An ordered monolayer of the thiol C2H6S (R-SH → RS* + ½ H2, R = ethyl) on bare Cu(111) substrate (coverage 5.21 molecules nm⁻², 2 per surface cell) was studied in optB88-vdW on rev-vdW-DF2 geometries (remark: this kind of calculation missed its lab check; without the metal adatoms that real thiolates bind; such changes were mostly too negative; noisy by about 0.05 eV), where its change in work function on coating equals -1.36 eV. Within RPBE + transition-state theory with a kT/h prefactor, near-interface O vacancy in Si4O5N2/Si(001) (4.7 Å into the amorphous Si4O5N2 from interface 1, total charge 0, reaction: among the atoms of Si-Si + H2O, a step that breaks O-H and forms Si-H) (remark: one path at one site in one model; a more direct path may be much lower; may include a change elsewhere in the stack; not checked against measurements) is found to have a log10 of the zero-point-corrected forward rate per second (at 125 °C) of 9.4, a log10 of the zero-point-corrected forward rate per second (at 400 °C) of 11.1, a log10 of the zero-point-corrected reverse rate per second (at 125 °C) of -26.5 and a log10 of the zero-point-corrected reverse rate per second (at 400 °C) of -10.2. Within r2SCAN+rVV10//rev-vdW-DF2, the NH2* + O* → NH* + OH* step on the (110) surface of NiAl with mixed Al/Ni termination (remark: the same calculation in rev-vdW-DF2 missed its lab check; a lower minimum lies just before the saddle) is found to have an activation barrier from the separately adsorbed reactants of 1.00 eV. The reaction Hhfac → hfac* + H* (by O-H scission, opening one of the surface's Si-O bonds; Hhfac = hexafluoroacetylacetone (enol)) on methylated amorphous SiO2 (a model of SiOCH), with 2.8 Si-CH3 and 1.4 OH per nm² (1.45 nm² cell, gas at 10 Pa) was studied in transition-state theory on rev-vdW-DF2//r2SCAN+rVV10 (remark: this method missed its lab check on sticking probabilities; one patch of a glass that a learned potential made; the slab may have a lower form; with estimated vibrations), where its log10 of the rate constant of the reaction from the adsorbed state in s⁻¹ (250 °C) equals -4.2. Tricarbonyl(cycloheptatriene)molybdenum adsorbed on a full inhibitor layer of acetylacetone (enol) (bound by Hacac + NH2* → C5H7O2* + NH3; 3.4 per nm²) on amorphous Si3N4 with 4.3×10¹⁴ cm⁻² NH2 and 4.3×10¹⁴ cm⁻² NH (1.16 nm² supercell) was studied in transition-state theory on ωB97M-V//r2SCAN+rVV10 (remark: not checked against measurements; one patch of a glass that a learned potential made; the slab has a lower form; with estimated vibrations), where its Arrhenius activation energy of molecular desorption (250 °C) equals 0.57 eV, its log10 of the rate constant of molecular desorption in s⁻¹ (150 °C) equals 11.2 and its log10 of the rate constant of molecular desorption in s⁻¹ (250 °C) equals 12.5. Within DFT-PBEsol, Co at the Σ5 (001) twist grain boundary in fcc Rh (0.72 nm² per solute atom) (remark: only its sign in r2SCAN was checked against measurements) is found to have a Rice-Wang change in the work of separation per solute atom (negative if embrittling) (solute at its most stable site on either fracture surface) of 0.12 eV. Experiment gives ZrRh3 (Pm-3m) a = 3.927 Å (diffraction). L12 ZrRh3 was studied in DFT-r2SCAN, where its lattice constant a equals 3.930 Å. Within HSE06 ΔSCF on r2SCAN geometries, an O atom (neighbours Ga at 1.91 Å (which has 4 O), Zn at 1.92 Å (4 O), Zn at 1.97 Å (3 O), Zn at 2.06 Å (3 O); 2.77 Å from the defect) at an O vacancy (charge 0; the missing O was bonded to 4 Zn; nearest metals Zn at 1.6 Å, Zn at 1.7 Å, Zn at 1.7 Å, Zn at 1.9 Å and Zn at 3.7 Å) in Ga-Zn-O in the amorphous phase (Ga:Zn at. ratio 1:5) (remark: not checked against measurements; a learned potential made the glass) is found to have a core-level O 1s binding-energy shift (relative to its element's mean in the defect-free film) of 0.33 eV. Within RPBE, S substituting for Si at the coincidence interface of Si-terminated CoSi2(111) with Si-terminated 3C-SiC(111) (one solute atom per 1.10 nm², matched at 9:13 surface cells, rotated by 13.9°, SiC strained by 1.5% and 1.5%) (remark: not checked against measurements; an idealized interface, with no sites tried inside the SiC) is found to have a segregation energy from a substitutional site in bulk CoSi2 (negative if bound) (most stable site) of -1.14 eV. the elementary step SiCH3* + * → CH3* + Si* on θ-CuAl2(001) with Al termination was studied in rev-vdW-DF2, where its C-Si distance in the transition state (breaking bond) equals 2.27 Å, its magnitude of the transition state's imaginary frequency (rigid slab) equals 206 cm-1, its net Bader charge on the adsorbate in the transition state equals -1.30 e and its zero-point correction to the forward barrier equals -0.06 eV. the gas-phase dissociative ionization e⁻ + SiEt3Cl → SiEt3⁺ + Cl + 2 e⁻ was studied in ωB97M-V//ωB97X-D3(BJ) (remark: not checked against measurements), where its thermochemical threshold energy at 0 K equals 11.03 eV. a free pair of neutral ruthenium and barium atoms (lowest state found, classical two-body scattering using the repulsive portion of V(R), COM collision energy) was studied in scalar-relativistic CCSD(T) (remark: not checked against measurements; less sure, as one determinant describes the pair poorly), where its momentum-transfer cross section (at 1000 eV) equals 1.99 Å² and its momentum-transfer cross section (at 3000 eV) equals 1.08 Å². Within optB88-vdW//rev-vdW-DF2, CH2 adsorbed on the Hf/N-terminated HfN(100) surface (remark: the same calculation in rev-vdW-DF2 missed its lab check; the program warned about an electronic state) is found to have a formation energy (against CH4(g) and H2(g)) of 0.94 eV. Within transition-state theory on rev-vdW-DF2//r2SCAN+rVV10, tricarbonyl(2,3-dimethylbutadiene)ruthenium adsorbed on bare Ru(0001) (1.01 nm² cell) (remark: this method missed its lab check on desorption) is found to have a Arrhenius activation energy of molecular desorption (250 °C) of 3.48 eV, a log10 of the rate constant of molecular desorption in s⁻¹ (150 °C) of -20.7, a log10 of the rate constant of molecular desorption in s⁻¹ (250 °C) of -12.7, a log10 of the rate constant of molecular desorption in s⁻¹ (350 °C) of -7.4 and a log10 of the rate constant of molecular desorption in s⁻¹ (450 °C) of -3.5. Within rev-vdW-DF2//r2SCAN+rVV10, the reaction Mg* + 2 F* + SiH4(g) → Mg vacancy + MgHF(g) + SiH3F(g) at a top Mg atom (originally bonded to 5 F) on MgF2(110) surface (1.58 nm² surface cell) (remark: r2SCAN+rVV10 missed its lab check on which materials etch) is found to have an overall reaction energy per atom removed of 5.92 eV. Within HSE06 on r2SCAN geometries, an O atom (bonded to 2 In and 1 Ga; 3.83 Å from the defect) at an O vacancy holding one H (charge +1; as H on metal; the missing O was bonded to 1 In, 1 Ga and 1 Zn; nearest metals Zn at 1.8 Å, In at 2.2 Å, Ga at 2.7 Å, Zn at 3.3 Å and Zn at 3.7 Å) in non-crystalline In–Ga–Zn oxide with [In]:[Ga]:[Zn] = 1:3:2 (remark: such values missed their lab check; a learned potential made the glass) is found to have a quadrupole coupling C_Q of ¹⁷O of 4.00 MHz.